DFT results

We ran HSE06@PBE on stishovite (SiO2) [P42/mnm] and found that its calculated widest gap near the Fermi level is 7.520 eV and its calculated gap between filled and empty levels is 7.520 eV. Experiment gives it an optical gap of 8.75 eV (single crystal, 290 K, optical absorption threshold).
When Si substituting for B (site 2 of 3) in GaAl2B3N6 [P3m1] (1 in 12) is calculated with HSE03, the calculated widest gap near the Fermi level is 1.859 eV, the calculated gap between filled and empty levels is 0.774 eV, the net spin moment of the cell is 0.983 μB and the largest spin moment on one atom is 0.120 μB.
We ran GGA-PBE on cubic antiperovskite Na3OCl and found that its calculated widest gap near the Fermi level is 2.162 eV and its calculated gap between filled and empty levels is 2.162 eV.
When Y3ScO6 [P3m1] is calculated with GGA-PBEsol, the calculated widest gap near the Fermi level is 3.685 eV and the calculated gap between filled and empty levels is 3.685 eV.
We ran GGA-PBEsol on a substitutional Zn impurity at the Ag site in AgCl [R-3m] (-3% biaxial strain in the (111) plane, 1/16 doping) (remark: doubtful: it relaxed to a cell whose proportions differ from the given one's by over 8%) and found that its calculated widest gap near the Fermi level is 0.698 eV and its calculated gap between filled and empty levels is 0.000 eV. Experiment gives undoped AgCl (Fm-3m) a band gap of 3.2 eV (indirect).
When a neutral Cs vacancy in rock-salt CsF [Fm-3m] (32-atom cell) is calculated with r²SCAN, the calculated widest gap near the Fermi level is 6.203 eV and the calculated gap between filled and empty levels is 0.000 eV. Experimentally, undoped CsF (rocksalt, Fm-3m) has a band gap of 9.9 eV.
We ran LDA on GeSb2Se2Te2 [R3m] and found that its calculated widest gap near the Fermi level is 0.247 eV and its calculated gap between filled and empty levels is 0.247 eV.
When InAl2N3 [Cmc21] is calculated with r²SCAN, the calculated widest gap near the Fermi level is 2.780 eV and the calculated gap between filled and empty levels is 2.780 eV.
When a neutral Rb self-interstitial in NaCl-type RbBr (32 atoms per supercell) is calculated with LDA, the calculated widest gap near the Fermi level is 3.972 eV and the calculated gap between filled and empty levels is 0.000 eV. As measured, undoped RbBr (rock salt, Fm-3m) has a band gap of 7.2 eV (mostly low-temperature values).
We ran GGA-PBE on a substitutional In impurity at the Si site (site 2 of 2) in YSi2NbO8 [I-4] (site fraction 1/4) and found that its calculated widest gap near the Fermi level is 2.336 eV and its calculated gap between filled and empty levels is 0.000 eV.
When neutral Se on the Te site in a sheet of Sb2Se2Te (35 atoms per supercell) is calculated with HSE, the calculated widest gap near the Fermi level is 1.087 eV and the calculated gap between filled and empty levels is 1.087 eV.
When a substitutional Zn impurity at the Al site in GaAlPSb [Cm] (1 in every 9, with -1.5% equibiaxial strain parallel to (10-10) in the ordered crystal's frame) is calculated with LDA, the calculated widest gap near the Fermi level is 0.282 eV and the calculated gap between filled and empty levels is 0.000 eV.
When Mg2C2O3Se3 [C2] is calculated with LDA, the calculated widest gap near the Fermi level is 2.102 eV and the calculated gap between filled and empty levels is 2.102 eV.
We ran PBE+D3(BJ) on Si substituting for Sb (site 1 of 3) in BiSb3Se4Te2 [P1] (1 in 9) and found that its calculated widest gap near the Fermi level is 0.242 eV and its calculated gap between filled and empty levels is 0.000 eV.
When a substitutional Zn impurity at the Bi site (site 2 of 2) in Na2AgBi3S6 [P-1] (site fraction 1/6) is calculated with GGA-PBE, the calculated widest gap near the Fermi level is 1.093 eV and the calculated gap between filled and empty levels is 0.000 eV.
When a neutral O vacancy (3-fold site) in baddeleyite-type HfO2 (24 atoms per supercell) is calculated with PBE0, the calculated widest gap near the Fermi level is 3.471 eV and the calculated gap between filled and empty levels is 2.651 eV. Measurements on undoped HfO2 (monoclinic, P21/c) find a band gap of 5.7 eV.
When a neutral O vacancy (next to 2 Hf and 1 Zr) in HfZrO4 [P21/c] (36 atoms per supercell) is calculated with GGA-PBEsol, the calculated widest gap near the Fermi level is 2.527 eV and the calculated gap between filled and empty levels is 0.749 eV.
When a substitutional Sb impurity at the Si site (4-fold site) in Si3Se2O4 [C2] (site fraction 1/9) is calculated with HSEsol, the calculated widest gap near the Fermi level is 1.103 eV and the calculated gap between filled and empty levels is 0.000 eV.
When a sheet of SiS2 is calculated with HSEsol, the calculated widest gap near the Fermi level is 4.587 eV and the calculated gap between filled and empty levels is 4.587 eV.
We ran AM05 on Cd5S4Se [R3m] and found that its calculated widest gap near the Fermi level is 0.727 eV and its calculated gap between filled and empty levels is 0.727 eV.
When WMoSe2Te2 [P3m1] is calculated with r²SCAN, the calculated widest gap near the Fermi level is 0.710 eV and the calculated gap between filled and empty levels is 0.710 eV.
We ran r²SCAN on a neutral S vacancy (next to 1 Cd, 2 Mg and 1 Zn) in Cd2MgZnS3Te [Pm] (32 atoms per supercell) and found that its calculated widest gap near the Fermi level is 1.993 eV and its calculated gap between filled and empty levels is 1.993 eV.
We ran GGA-PBEsol on a substitutional Br impurity at the O site (site 2 of 3) in Pb2ZrTiO6 [I4mm] (site fraction 1/18) and found that its calculated widest gap near the Fermi level is 2.217 eV and its calculated gap between filled and empty levels is 0.000 eV.
We ran HSE06@PBE on a neutral Li self-interstitial in LiBiF6 [R-3] (32 atoms per supercell) and found that its calculated widest gap near the Fermi level is 5.502 eV, its calculated gap between filled and empty levels is 1.117 eV, its net spin moment of the cell is 0.986 μB and its largest spin moment on one atom is 0.201 μB.
We ran GGA-PBE on Ge2Si3 [P-1] and found that its calculated widest gap near the Fermi level is 0.592 eV and its calculated gap between filled and empty levels is 0.592 eV.
We ran revTPSS on SnPtS3Se [Ima2] and found that its calculated widest gap near the Fermi level is 0.587 eV and its calculated gap between filled and empty levels is 0.587 eV.
We ran GFN1-xTB (tight binding) on C substituting for N (site 3 of 6) in AlB5N6 [Cm] (1 in 24) and found that its calculated widest gap near the Fermi level is 3.445 eV and its calculated gap between filled and empty levels is 0.000 eV.
When a substitutional P impurity at the S site (site 3 of 3) in Sn2S3Se [P3m1] (site fraction 1/12) is calculated with r2SCANh (remark: doubtful), the calculated widest gap near the Fermi level is 0.679 eV, the net spin moment of the cell is 1 μB and the largest spin moment on one atom is 0.122 μB.
We ran GGA-PBEsol on Sb substituting for Ta (site 1 of 2) in LiAgTa2O6 [R3] (1 in 8) and found that its calculated widest gap near the Fermi level is 1.927 eV and its calculated gap between filled and empty levels is 1.927 eV.
When neutral As on the P site in CuPt-ordered Ga2PAs (28 atoms per supercell) is calculated with r²SCAN, the calculated widest gap near the Fermi level is 1.531 eV and the calculated gap between filled and empty levels is 1.531 eV. Measurements on undoped GaP0.5As0.5 (alloy, F-43m) find a band gap of 2.05 eV.
When a substitutional Ga impurity at the Be site in NaBeSb [P63/mmc] (-1.6% biaxial strain in the (0001) plane, 1/8 doping) is calculated with AM05 (remark: doubtful), the calculated widest gap near the Fermi level is 0.419 eV.
When a neutral S vacancy (site 4 of 4) in ZnS [R3m] (32-atom cell) is calculated with vdW-DF2, the calculated widest gap near the Fermi level is 1.816 eV and the calculated gap between filled and empty levels is 1.816 eV. In the lab, undoped ZnS (phase not stated) shows a band gap of 3.7 eV (0 K).